{"compound": "CoNiSi2", "space_group": "Pmn21", "method": "GGA-PBE", "lattice parameter along the a axis [Å]": 3.159, "cell parameter along the b axis [Å]": 5.221, "c-axis lattice parameter [Å]": 5.801, "theoretical density [g cm⁻³]": 6.033, "average nearest-neighbour interatomic distance [Å]": 2.278, "shortest Co nearest-neighbour distance [Å]": 2.292}
{"compound": "Ti4WC2N3", "space_group": "R3m", "method": "GFN1-xTB (tight binding)", "atomic volume [Å³/atom]": 9.1}
{"compound": "tungsten trioxide", "space_group": "P-421m", "method": "GGA-PBEsol", "atomic volume [Å³/atom]": 14.0, "experimental value": "WO3 (P21/c): volume 13.22 Å³/atom (diffraction)"}
{"compound": "Ga5AlP6", "space_group": "Cm", "method": "GGA-PBE", "shortest P nearest-neighbour distance [Å]": 2.379, "distance from P to its farthest first-shell neighbor [Å]": 2.387}
{"compound": "La2ScAl3O9", "space_group": "P-3m1", "system": "fixed La2YAl3O9 cell", "method": "GGA-PBE", "electron effective mass [mₑ]": 0.90}
{"compound": "Dy2MnZn2Ge6", "space_group": "Cmcm", "method": "GGA-PBE", "atomic volume [Å³/atom]": 18.8}
{"compound": "LaFe3Ni2Ga", "space_group": "P63/mmc", "method": "GGA-PBE", "largest atomic spin magnetic moment [μB]": 2.300}
{"compound": "Sc2Ti2O7", "space_group": "C2/m", "system": "biaxially strained by +1.5% in the (010) plane", "method": "r2SCAN meta-GGA", "remark": "doubtful", "hole effective mass m_h* harmonically averaged over directions [mₑ]": 1.577}
{"compound": "In2GaBP4", "space_group": "Pm", "method": "GGA-PBEsol", "calculated lowest direct band-gap energy E_dir [eV]": 0.265}
{"compound": "Hf5TaC4", "space_group": "P3m1", "method": "RPBE", "density of states N(E) averaged over approximately E_F ± 0.2 eV [states/eV per atom]": 0.501}
{"compound": "Pb2TiSnO6", "space_group": "Pmm2", "method": "DFT-LDA", "remark": "doubtful: it includes the strain energy of another functional's geometry", "formation enthalpy [eV/atom]": -2.05}
{"compound": "calcite LuBO3", "space_group": "R-3c", "method": "MS2", "hole effective mass m_h* harmonically averaged over directions [mₑ]": 1.290}
{"compound": "ordered HgS0.2Te0.8", "space_group": "R3m", "method": "GGA-PBE", "atomic volume [Å³/atom]": 34.8}
{"compound": "PbAlGeH", "space_group": "P3m1", "system": "-1.5% uniaxial strain parallel to [0001]", "method": "DFT-LDA", "atomic volume [Å³/atom]": 17.6}
{"compound": "TiWN2", "space_group": "P-6m2", "system": "fixed HfWN2 cell", "method": "GGA-PBE", "calculated energy gap [eV]": 0.00}
{"compound": "CaGa2Si2O8", "space_group": "P-3c1", "method": "GGA-PBE", "electron effective mass [mₑ]": 0.45}
{"compound": "C40 chromium disilicide", "system": "at a pressure of 4.5 GPa", "method": "PET-OMat-S+D3(BJ) (machine-learned potential)", "lowest optical-branch frequency at the BZ center (negative for an imaginary mode) [cm⁻¹]": 219.8}
{"compound": "GeSiCSn", "space_group": "R3m", "system": "+1.2% biaxial strain in the (10-10) plane", "method": "GGA-PBE", "strain component in the direction normal to (10-10) [%]": -0.873}
{"compound": "HfSnSi2O8", "space_group": "P2", "system": "biaxially strained by +2% in the (010) plane", "method": "r2SCAN meta-GGA", "calculated lowest direct band-gap energy E_dir [eV]": 4.191}
{"compound": "IrRh", "space_group": "P4/mmm", "method": "r2SCAN meta-GGA", "lowest optical-branch frequency at the BZ center (negative for an imaginary mode) [cm⁻¹]": 167.9}
{"compound": "ordered Hf0.5Ti0.5O2", "space_group": "Cmmm", "method": "SevenNet-0 (machine-learned potential)", "ΔE (vs. P-4m2 phase) [meV per atom]": -83.36}
{"compound": "Al3PAsSb", "space_group": "P3m1", "method": "DFT-LDA", "formation enthalpy [eV/atom]": -0.39}
{"compound": "sodium bismuth sulfide", "space_group": "R-3m", "method": "HSE06 hybrid DFT", "calculated energy gap [eV]": 2.12, "experimental value": "NaBiS2 (alloy, Fm-3m): band gap 1.4 eV (nanostructure, optical absorption)"}
{"compound": "ordered In0.25Ga0.75Se0.75S0.25", "space_group": "P3m1", "system": "biaxially strained by +2% in the (0001) plane", "method": "PET-OMat-S+D3(BJ) (machine-learned potential)", "strain energy [meV per atom]": 6.166, "half-trace of the in-plane stress tensor (compression negative) [GPa]": 1.917}
{"compound": "BiSbSe3", "space_group": "R3m", "system": "+1% biaxial strain in (0001), no Poisson relaxation", "method": "PBE+D3(BJ)", "strain energy [meV per atom]": 1.898, "half-trace of the in-plane stress tensor (compression negative) [GPa]": 1.093}
{"compound": "CuAu-ordered In0.5Ga0.5P", "method": "GGA-PBEsol", "atomic volume [Å³/atom]": 22.5}
{"compound": "MnB2O4F", "space_group": "P32", "method": "PBE+U", "net magnetic moment μ [μB/atom]": 0.50}
{"compound": "Mn3Co2O5", "space_group": "R-3m", "system": "-2.25% biaxial strain in the (11-20) plane, other dimensions held", "method": "rigid-ion Morse (force field)", "strain energy [meV per atom]": 11.64, "half-trace of the in-plane stress tensor (compression negative) [GPa]": -8.456}
{"compound": "CrGeTe3", "system": "sheet", "method": "GGA-PBEsol", "average nearest-neighbour interatomic distance [Å]": 2.584, "out-of-plane distance between the outermost atoms [Å]": 3.401, "lattice parameter along the a axis [Å]": 6.788, "average Ge-site bond length (4 nearest neighbors) [Å]": 2.548}
{"compound": "Nb2CAs MAX phase", "space_group": "P63/mmc", "method": "MACE-MPA-0 (machine-learned potential)", "formation enthalpy [eV/atom]": -0.65}
{"compound": "Ta3VS10", "space_group": "Cm", "method": "GGA-PBE", "formation enthalpy [eV/atom]": -0.67}
{"compound": "cubic vanadium nitride", "method": "PET-OMat-S (machine-learned potential)", "formation enthalpy [eV/atom]": -1.04, "experimental value": "formation enthalpy -52 kcal/mol (298 K)"}